DFT results

At the r²SCAN level, the (20-21) intermetallic LuGa3 surface in P63/mmc shows a surface energy of 1.02 J/m².
According to HSE, Ba2NiTeO6 in P-3m1 has a highest vibration at Γ, without the longitudinal shift, in HSE06 of 761 cm⁻¹, a strength of the strongest infrared line in HSE06 of 1134 km/mol per formula unit, a strength per volume of all the infrared lines in HSE06 of 48.53 km/mol per Å³, a share of the strongest infrared line in the strength of all, in HSE06 of 17 % and a frequency of the strongest infrared line in HSE06 of 633 cm⁻¹. When Ba2NiTeO6 (R-3m) is measured, the highest zone-centre phonon is 750.7 cm⁻¹ (powder, Raman at ambient conditions).
At the r²SCAN level, RbNbO3 (rubidium niobium oxide) in P4mm shows a calculated Kane energy of the transition across the least direct gap of 4.40 eV.
According to r²SCAN, ErMg2SeS2 in P-3m1 (remark: 4f levels left out) has a calculated band gap of 0.00 eV.
According to r²SCAN, AlGe in Pmma has a root-mean-square Fermi velocity of 9.15 10⁵ m/s, a plasma frequency along a of 6.49 eV, a plasma frequency along b of 6.16 eV and a plasma frequency along c of 1.78 eV.
At the r²SCAN level, tetragonal Mo2B in I4/mcm shows a volume of 12.2 Å³ per atom. When it is measured, the volume is 12.15 Å³/atom (diffraction).
At the r²SCAN level, Cu2BeSiSe4 in I-4 (temperature: 300) shows a lattice thermal conductivity along c at 300 K by the Boltzmann equation in r2SCAN of 6.85 W/(m K).
According to r²SCAN, for the best-conducting or the mean polarisation, MgZr3CN3 in Pm-3m has an energy of the lowest plasmon for the best-conducting or the mean polarisation of 1.53 eV.